[r²SCAN] B-type yttrium(III) oxide, at 20 GPa: a = 13.06 Å, unit cell dimension b = 3.437 Å, lattice parameter c = 8.316 Å, mass per unit volume = 6.093 g cm⁻³, mean nearest-neighbour (NN) spacing = 2.175 Å, d_min(O–first shell) = 2.099 Å [observed: Y2O3 (C2/m): a = 13.892, b = 3.494, c = 8.614 Å (synchrotron powder XRD, on the paper's own axes); Y2O3 (monoclinic, C2/m) at ambient pressure: density = 5.41 g/cm³ (theoretical (X-ray) density)]
[GGA-PBEsol] LiHTe (space group #26), +1.5% biaxial strain in the (100) plane: a = 6.675 Å, unit cell dimension b = 4.512 Å, lattice parameter c = 9.018 Å, mass per unit volume = 3.315 g cm⁻³, mean nearest-neighbour (NN) spacing = 2.058 Å, d_min(Li–first shell) = 2.806 Å